Q: What does PBEsol give for 10H-SZn (ε_[112̄0] = -3%, uniaxial)?
A: The theoretical direct band gap is 1.997 eV.
Experiment gives unstrained SZn (zincblende, F-43m) a band gap of 3.66 eV (300 K).

Task: estimate the HSE06@PBE result for rhombohedral perovskite KNbO₃ (-2.4% strain along [112̄0], no Poisson relaxation).
Answer: theoretical direct band gap 4.857 eV

Q: What does optB88-vdW give for tetragonal O₉Pb₃Sn₂Zr in P4mm, No. 99 (constrained to the Pb₃ZrTi₂O₉ lattice)?
A: The theoretical direct band gap is 2.941 eV.

Task: estimate the GW (G0W0 from PBEsol) result for cubic O₃SrTi in Pm3̄m, No. 221.
Answer: theoretical direct band gap 3.634 eV
As measured, O3SrTi (Pm-3m) has a smallest direct gap of 3.85 eV (spectroscopic ellipsometry at room temperature).

Task: estimate the HSE06@PBE result for demicheleite-(Cl) (BiClS) (ε_[001] = +4.5%, uniaxial).
Answer: theoretical direct band gap 2.642 eV
In the lab, unstrained BiClS (SbSI type, Pnma) shows a band gap of 1.89 eV.

Task: estimate the HSE06 result for tetragonal Cd₄O₄SbY in P4/mmm, No. 123 (under 7.5 GPa pressure).
Answer: theoretical direct band gap 1.057 eV

Task: estimate the PBE result for Sn3Ge3N8 in R3.
Answer: theoretical direct band gap 0.728 eV

Q: What does HSE06@PBE give for orthorhombic ordered W₀.₂₅Mo₀.₇₅S₂ in Pmm2, No. 25?
A: The theoretical direct band gap is 1.911 eV.

Q: What does HSEsol give for tetragonal ordered Cs₀.₅Rb₀.₅CuHfN₂ in I4̄2m, No. 121 ((001) in-plane biaxial strain of +1%)?
A: The theoretical direct band gap is 1.805 eV.

Task: estimate the GW (G0W0 from PBE) result for rutile O₂Sn in P4₂/mnm, No. 136.
Answer: theoretical direct band gap 1.852 eV
Experimentally, it has a band gap of 3.47 eV (298 K).

Task: estimate the rev-vdW-DF2 result for SiI3 in C2/m.
Answer: theoretical direct band gap 2.459 eV

Task: estimate the PBE0 result for triclinic H₈Li₂TiZn in P1̄, No. 2.
Answer: theoretical direct band gap 3.139 eV